Computed values

## LaPdAs in P6_3/mmc, No. 194, Ge_As, 1 out of 8
DFT-PBEsol results
remark: doubtful: the average over energy may be far from the value at the Fermi level itself, and can even change the other way
density of states within about 0.4 eV of the Fermi level: 0.273 states/eV per atom

## Nb5Al in Cmmm
DFT-HSE06 results
calculated band gap: 0.00 eV

## Cd5SSe4(100) in I-4m2, No. 119, 6.4 Å thick film
DFT-HSE06 results
calculated smallest direct gap: 2.329 eV

## Sr3Ag2In9 in C2/m, neutral In interstitial, 28-atom cell, from the pure elements
DFT-PBEsol results
formation energy: 1.43 eV

## SrInAlS4 in P4/nbm, No. 125
HISS results
elastic constant C44: 16.13 GPa
Poisson's ratio (Hill average): 0.263
longitudinal speed of sound in a polycrystal: 4.404 km/s
transverse speed of sound in a polycrystal: 2.496 km/s
elastic Debye temperature: 281.7 K

## ScPdAuAg in I-4m2, No. 119
DFT (LDA) results
remark: doubtful: it includes the strain energy of another functional's geometry
formation energy: -0.64 eV per atom

## Sb2SeTe2 in P-1
PET-OMAD-S+D3(BJ) (machine-learned potential) results
remark: without LO-TO splitting
highest zone-center phonon: 177 cm⁻¹
experiment: Sb2SeTe2 (rhombohedral tetradymite-type, R-3m): highest zone-centre phonon = 168 cm⁻¹ (300 K, polarised micro-Raman)

## Cu3Au-type PdCu3, Au_Cu, x_Au = 16.7%
r2SCAN+SOC results
density of states within about 0.4 eV of the Fermi level: 0.305 states/eV per atom

## Zr3NiIrPdAl3 in P-6, No. 174
LAK results
formation energy: -0.82 eV per atom

## Ta6RhPt5 in Immm
PET-OMat-S (machine-learned potential) results
bulk modulus: 232 GPa

## ZrNbGa in I4/mmm, (100) surface, 9.6 Å film
DFT-PBEsol results
calculated band gap: 0.00 eV

## Sc3Cu2Zn in P4/mmm, No. 123
revTPSS results
remark: doubtful: it includes the strain energy of another functional's geometry
formation energy: -0.27 eV per atom

## Ca3Mg4 in P6_3/m, No. 176
TM results
calculated band gap: 0.00 eV

## Nb4Pd5 in I4/mmm, neutral Pd vacancy (next to 6 Nb and 6 Pd), 27-atom cell
HISS results
density of states within about 0.4 eV of the Fermi level: 0.548 states/eV per atom

## double perovskite strontium aluminum tantalate, Sb_Al, 1 out of 4
LAK results
calculated widest gap near the Fermi level: 2.152 eV
calculated gap between filled and empty levels: 2.152 eV

## CoPdPt2Cu10 in Pm, No. 6
DFT-HSE06 results
magnetic moment: 0.17 μB per atom